Simulation summary

Compound & Space group & Case & Functional & Result & expt. \\
\hline
Nb4C3Hf & P63/mmc, no. 194 & +3% isotropic strain within the (0001) plane & GGA-PBEsol & a-axis lattice constant 3.216 angstrom; cell parameter along the c axis 24.89 angstrom; density 8.728 g/cm3; average nearest-neighbor distance ⟨d_NN⟩ 2.328 angstrom; shortest Nb–neighbor distance in the first coordination shell 2.184 angstrom; maximum first-shell Nb–neighbour separation r_max 2.262 angstrom & - \\
Cs2FeS2 & Ibam, no. 72 & - & revPBE & largest atomic spin magnetic moment 3.357 μ_B & - \\
HfPtS4 & P2/m, no. 10 & -0.75% isotropic strain within the (100) plane & HSE06@PBE & theoretical lowest direct band-gap energy E_dir 1.844 eV & - \\
In8TeSSe6 & Cm, no. 8 & +0.8% isotropic strain within the (100) plane & PET-MAD-S 1.6+D3(BJ) (machine-learned potential) & strain energy E_s 1.015 meV atom⁻¹; mean biaxial stress (tension positive) 0.653 GPa & - \\
TiAlC2 & P4/mmm, no. 123 & - & GGA-PBE & lowest zone-center optical phonon frequency (negative if imaginary) 215.7 cm^-1 & - \\
covellite CuS & P63/mmc, no. 194 & - & rev-vdW-DF2 & volume 16.9 Å³ per atom & volume = 17.04 Å³/atom (diffraction) \\
GeSi2 & P3m1, no. 156 & - & GGA-PBEsol & C33 180.8 GPa; C44 53.13 GPa; Poisson's ratio (Voigt–Reuss–Hill average) 0.219; Vickers hardness H_V from an empirical formula 8.909 GPa; aggregate compressional wave velocity V_P 6.927 km s⁻¹; aggregate shear-wave velocity V_S 4.153 km s⁻¹ & - \\
Ta4WMo3N8 & C2/m, no. 12 & (010) biaxial strain, ε_∥ = +2.25%, ε_⊥ = 0 & r²SCAN & N(E) within ~0.4 eV of E_F 0.417 states/eV per atom; strain energy E_s 27.19 meV atom⁻¹; mean biaxial stress (tension positive) 17.82 GPa & - \\